| Formula | Symmetry | Method | B_0 [GPa] | experiment |
|---|---|---|---|---|
| ReB4 | P63/mmc | r²SCAN+D3 | 328 | - |
| zinc blende BeTe | - | B3LYP | 55 | bulk modulus 66.8 GPa |
| K2Mg(CO3)2 | No. 166 | vdW-DF3-opt2 | 64 | bulk modulus 57 GPa (single crystal, synchrotron single-crystal XRD in a diamond-anvil cell) |
| dolomite CaMg(CO3)2 | - | vdW-DF2, Reuss's bound, as under hydrostatic pressure | 87 | bulk modulus 94.9 GPa (dolomite, single crystal, 298 K, adiabatic) |